DFT results

* BaSrNi₂Zn₂Ge₄ in C222, orthorhombic, under 8 GPa pressure: PBEsol+DMFT theoretical energy gap 0.0 eV
* Ag7Al in Fmmm: rev-vdW-DF2 theoretical energy gap 0.0 eV
* Tl₂VCl₅Br in I4mm, tetragonal: MS-B86bl theoretical energy gap 0.0 eV
* RbAgSiH₆ in P312, trigonal: r2SCAN meta-GGA theoretical energy gap 0.5 eV
* Fr₂AsOF₅ in I4mm, tetragonal, -0.8% uniaxial deformation along [110]: HSE06 hybrid DFT theoretical energy gap 5.2 eV
* S in Pnnm, orthorhombic, (001) biaxial strain, ε = +1.5%: HSE06+D3(BJ) theoretical energy gap 3.3 eV; vs measured: unstrained S (Fddd): band gap = 2.6 eV (300 K)
* SeO3 in P6322: HSE06 hybrid DFT theoretical energy gap 0.3 eV
* In₅Al₃P₄Sb₄ in R3m, rhombohedral, (0001) biaxial strain, ε = +1.6%: HSEsol theoretical energy gap 0.2 eV
* PtAu8 in I4/mmm: HSE06 hybrid DFT theoretical energy gap 0.0 eV
* VSn₂S₂Te₂Se₂ in C2/m, monoclinic: HSE06+D3(BJ) theoretical energy gap 0.0 eV
* rubidium lead cadmium selenide (Rb₂PbCd₂Se₄) in C2/m, monoclinic, under 6 GPa pressure: DFT-LDA theoretical energy gap 1.0 eV
* zinc niobium vanadium oxide (ZnNbVO₆) in Cm, monoclinic, +1% uniaxial deformation along [100]: HSE06 hybrid DFT theoretical energy gap 4.0 eV
* rhombohedral Sb₂Te₃, [11-20], [1-100] shear strain component = +3.6%: LAK (remark: doubtful: the gap is so narrow that the bands may be crossed or inverted) theoretical energy gap 0.0 eV; vs measured: unstrained Sb2Te3 (rhombohedral, R-3m): band gap = 0.3 eV
* intermetallic RuNiCo₄ in C2/m, monoclinic: DFT (PBEsol) theoretical energy gap 0.0 eV
* C2HgN2O2 in Cmce: HSE06+D3(BJ) theoretical energy gap 5.0 eV; vs measured: optical gap = 4.4 eV (optical measurement)
* Ga₄As₃Bi in Amm2, orthorhombic, Imm2 atomic arrangement: r2SCAN meta-GGA theoretical energy gap 0.0 eV
* intermetallic IrGa₄Al in I4/mcm, tetragonal, (001) biaxial strain, ε = -1.2%: DFT (PBEsol) theoretical energy gap 0.0 eV
* IrPtNi3Al5 in P4mm, +1.2% biaxial strain in the (001) plane: TASK theoretical energy gap 0.0 eV
* L12 TiPd3 in Pm-3m, -3% biaxial strain in the (111) plane, other dimensions held: HSEsol theoretical energy gap 0.0 eV
* barium strontium chloride (BaSrCl₄) in P4/mmm, tetragonal, (110) biaxial strain, ε = +0.8%: HSE06 hybrid DFT theoretical energy gap 6.4 eV
* hexagonal Pu₂O₃, +3.6% uniaxial deformation along [11-20]: HSE06 hybrid DFT (remark: doubtful) theoretical energy gap 1.7 eV
* ruthenium tantalum vanadium oxide (Ru₂TaVO₈) in Imm2, orthorhombic, (010) biaxial strain, ε = +2.4%: r2SCAN meta-GGA theoretical energy gap 0.0 eV
* hafnium sulfide (Hf₂S₃) in C2/m, monoclinic: r²SCAN+D3(BJ) theoretical energy gap 0.0 eV
* KAg₂PCl₆ in R3, rhombohedral: r²SCAN50 theoretical energy gap 6.8 eV